First-principles data

Task: estimate the DFT-PBEsol result for normal spinel Mg2SnO4.
Answer: volume 11.3 Å³ per atom

Q: What does PET-MAD-S 1.6 (machine-learned potential) give for NbWCP (space group Pmma)?
A: The volume is 13.3 Å³ per atom.

Q: What does PET-MAD-S 1.6+D3(BJ) (machine-learned potential) give for CdZnH2F2 (space group Cmmm)?
A: The volume is 11.5 Å³ per atom.

Task: estimate the r2SCAN+rVV10 result for trigonal CoBr2 (space group P-3m1, No. 164).
Answer: volume 24.4 Å³ per atom

Q: What does DFT-r2SCAN give for orthorhombic In5AlAs4N2 (space group Pmm2, No. 25)?
A: The volume is 22.3 Å³ per atom.

Task: estimate the PET-MAD-S 1.6 (machine-learned potential) result for hexagonal WC (space group P-6m2).
Answer: volume 10.5 Å³ per atom
Measurements on it find a volume of 10.38 Å³/atom (diffraction).

Q: What does optB88-vdW give for LaAu3SiAl (space group P2/m) (-4.5% uniaxial strain along [100])?
A: The volume is 19.9 Å³ per atom.

Task: estimate the PET-OMat-S (machine-learned potential) result for rhombohedral RuCoSi4 (space group R-3m, No. 166) (P = 8 GPa).
Answer: volume 13.4 Å³ per atom

Task: estimate the PET-OMat-S (machine-learned potential) result for double perovskite Cs2AgGaBr6 (space group Fm-3m, No. 225).
Answer: volume 33.1 Å³ per atom

Task: estimate the RPBE result for rhombohedral ordered InP0.375As0.625 (space group R3m, No. 160).
Answer: volume 29.7 Å³ per atom

Q: What does DFT-PBEsol give for ZrTiN2 (space group P-6m2)?
A: The volume is 10.6 Å³ per atom.

Q: What does rSCAN give for MgZnO2 (space group R-3m)?
A: The volume is 9.5 Å³ per atom.

Q: What does EAM (force field) give for monoclinic TaW3Ag (space group Cm, No. 8) (uniaxial strain ∥ [001]: +2%)?
A: The volume is 17.1 Å³ per atom.

Q: What does DFT-PBE give for tetragonal TiTaNb2N4 (space group P4/mmm, No. 123) (P = 6 GPa)?
A: The volume is 10.4 Å³ per atom.

Task: estimate the DFT-PBE result for tetragonal TaMoN (space group P4/nmm, No. 129) (uniaxial strain ∥ [100]: -0.8%).
Answer: volume 12.5 Å³ per atom
In experiments on unstrained TaMoN (P4/nmm), the volume is 12.34 Å³/atom (diffraction).

Q: What does MACE-MPA-0 (machine-learned potential) give for cubic Ba2PSbS6 (space group Fm-3m, No. 225)?
A: The volume is 24.2 Å³ per atom.

Q: What does DFT-r2SCAN give for Tl3SbS3 (space group R3m) (+1.5% uniaxial strain along [11-20])?
A: The volume is 29.2 Å³ per atom.

Task: estimate the PET-OMat-S (machine-learned potential) result for Ga3AlO6 (space group Cm) (at 4 GPa).
Answer: volume 10.5 Å³ per atom

Task: estimate the DFT-PBE result for orthorhombic TaW3 (space group Ama2, No. 40) (uniaxial strain ∥ [001]: +2.25%).
Answer: volume 17.0 Å³ per atom

Task: estimate the GFN1-xTB (tight binding) result for Ni8GeSi7 (space group Pm) (+3% biaxial strain in the (100) plane) (remark: doubtful: it relaxed to a cell whose proportions differ from the given one's by over 8%).
Answer: volume 14.2 Å³ per atom

Task: estimate the MACE-MPA-0 (machine-learned potential) result for monoclinic YLuTa2O8 (space group C2, No. 5) (+2.4% (001) biaxial strain).
Answer: volume 12.6 Å³ per atom

Task: estimate the rev-vdW-DF2 result for trigonal AlBNP (space group P3m1, No. 156).
Answer: volume 13.2 Å³ per atom

Q: What does Stillinger-Weber (force field) give for Hg5S3SeTe (space group Imm2) (at 8 GPa)?
A: The volume is 24.3 Å³ per atom.

Q: What does AM05 give for hexagonal TiZn (space group P-6m2, No. 187)?
A: The volume is 15.0 Å³ per atom.

Q: What does DFT-PBEsol give for RhPt (space group P4/mmm) (-0.8% biaxial strain in the (110) plane)?
A: The volume is 14.1 Å³ per atom.

Task: estimate the PET-OMat-S (machine-learned potential) result for monoclinic Sn2Ge3SSe4 (space group Cm, No. 8) (-0.5% (001) biaxial strain).
Answer: volume 25.1 Å³ per atom

Task: estimate the SevenNet-0 (machine-learned potential) result for trigonal GdScO3 (space group P3m1, No. 156).
Answer: volume 13.0 Å³ per atom
When GdScO3 (Pnma) is measured, the volume is 12.47 Å³/atom (diffraction).

Q: What does PET-OMat-S (machine-learned potential) give for Ga3AlN4 (space group P3m1)?
A: The volume is 11.5 Å³ per atom.

Q: What does PET-OMat-S (machine-learned potential) give for orthorhombic ScTaB2 (space group Pmn21, No. 31) (+1.5% (010) biaxial strain)?
A: The volume is 12.4 Å³ per atom.

Task: estimate the DFT-PBEsol result for tetragonal YSc2AlN4 (space group I-4m2, No. 119).
Answer: volume 11.5 Å³ per atom

Task: estimate the revPBE+D3(BJ) result for trigonal ordered Si0.25Ge0.75 (space group P3m1, No. 156).
Answer: volume 22.1 Å³ per atom

Q: What does DFT-PBEsol give for hexagonal GeO2?
A: The volume is 13.5 Å³ per atom.
When it is measured, the volume is 13.53 Å³/atom (diffraction).